DFT results

LDA (VWN) run on O3-NaCoO2 (#166), (0001) biaxial strain, ε = +0.5% finished: mean electron effective mass = 1.07 electron masses
rSCAN run on antifluorite Mg2Si, [111] axis strained uniaxially by -1.2% finished: energy relative to the unstrained cell = 1.152 meV/atom, uniaxial stress, positive in tension = -1.472 GPa
r2SCAN run on AgInSn (#160) finished: density of states within about 0.2 eV of the Fermi level = 0.424 states/eV per atom, mean Fermi velocity = 10.62 10⁵ m/s
r2SCAN run on famatinite-type In0.25Ga0.75P (remark: doubtful) finished: mean electron effective mass = 0.20 electron masses
PBEsol run on ordered Ga0.5Al0.5N (#166) finished: density = 5.841 g/cm³, mean distance to the nearest neighbour = 2.056 Å, lattice constant a = 2.927 Å, lattice constant c = 14.34 Å, mean distance from the Ga site to its 6 nearest neighbours = 2.098 Å
PBEsol run on Li2PdGa (#216) finished: bulk modulus = 77 GPa
PBEsol run on TaNb2 (#139), lattice parameters set to TaMo2 values finished: density of states within about 0.2 eV of the Fermi level = 1.215 states/eV per atom, mean Fermi velocity = 5.334 10⁵ m/s, shear modulus (Hill average) = 58.14 GPa, Young's modulus (Hill average) = 162.5 GPa, elastic constant C11 = 372.6 GPa, elastic constant C12 = 212.2 GPa
PBEsol run on A15 V3Si (#223) finished: Poisson's ratio (Hill average) = 0.420, longitudinal speed of sound in a polycrystal = 6.531 km/s, transverse speed of sound in a polycrystal = 2.421 km/s, elastic Debye temperature = 352.1 K [observed: Poisson's ratio = 0.298, longitudinal speed of sound = 7.116 km/s (ultrasonic), transverse speed of sound = 3.819 km/s (ultrasonic), Debye temperature = 330 K]
LAK run on Sc3In (#221) finished: density of states within about 0.2 eV of the Fermi level = 1.691 states/eV per atom, mean Fermi velocity = 2.113 10⁵ m/s
GFN1-xTB (tight binding) run on ε-Ti2N (#136), [110] axis strained uniaxially by +0.8% finished: energy relative to the unstrained cell = 0.221 meV/atom, uniaxial stress, positive in tension = 0.707 GPa
LDA run on zinc-blende AlP (remark: without LO-TO splitting) finished: highest zone-center phonon frequency = 439 cm⁻¹ [observed: zone-centre TO phonon = 54.62 meV (zincblende, 300 K)]
LDA run on zinc-blende BeSe, at 4 GPa finished: Poisson's ratio (Hill average) = 0.251, longitudinal speed of sound in a polycrystal = 6.204 km/s, transverse speed of sound in a polycrystal = 3.579 km/s, elastic Debye temperature = 471.4 K
GW (G₀W₀@PBE) run on antifluorite Rb2S (Fm-3m), at 8 GPa finished: calculated smallest direct gap = 4.697 eV
LDA run on ScN (#225), lattice parameters set to LuN values (remark: doubtful: the gap is so narrow that the bands may be crossed or inverted) finished: calculated smallest direct gap = 0.961 eV [observed: unstrained ScN (rock-salt, Fm-3m): smallest direct gap = 2.1 eV]
MS2 run on cubic TiC finished: volume = 10.1 Å³ per atom [observed: volume = 10.13 Å³/atom (diffraction)]
PBEsol on HSE06 bands+SOC run on zinc-blende CdS (#216) finished: electron mobility at 300 K (mean over directions) = 384.8 cm²/(V s), hole mobility at 300 K (mean over directions) = 29.23 cm²/(V s) [observed: electron mobility = 20 cm²/(V s) (sphalerite); CdS (hexagonal, P63mc): hole mobility = 50 cm²/(V s) (300 K, highest reported)]
PBEsol run on Cu2InScO4 (#166) finished: formation energy = -1.81 eV per atom
PBEsol run on α-GeTe, (0001) biaxial strain, ε_∥ = -3%, ε_⊥ = 0 finished: lowest optical phonon at the zone centre (negative if imaginary) = 94.21 cm⁻¹
PBEsol on HSE06 bands+SOC run on AlBAs2 (#115), (001) biaxial strain, ε = -1% finished: hole mobility at 300 K (in the strained plane, on average) = 988.6 cm²/(V s)
LDA run on YAlN2 (P3m1), -1.5% biaxial strain in the (0001) plane finished: volume = 13.6 Å³ per atom
LDA run on B1 SrS finished: volume = 25.8 Å³ per atom [observed: volume = 27.27 Å³/atom (diffraction)]
PBEsol run on cubic LaH3 finished: density of states within about 0.2 eV of the Fermi level = 0.036 states/eV per atom
GLLB-SC run on cubic diamond (C), uniaxial strain ∥ [001]: +1.6%, transverse dimensions constant finished: hole mass (harmonic mean over directions) = 0.336 m_e [observed: unstrained C (diamond, Fd-3m): hole mass = 0.75 m_e (300 K, density-of-states)]
r2SCAN run on CaCuSe2 (#123) finished: mean Fermi velocity = 7.493 10⁵ m/s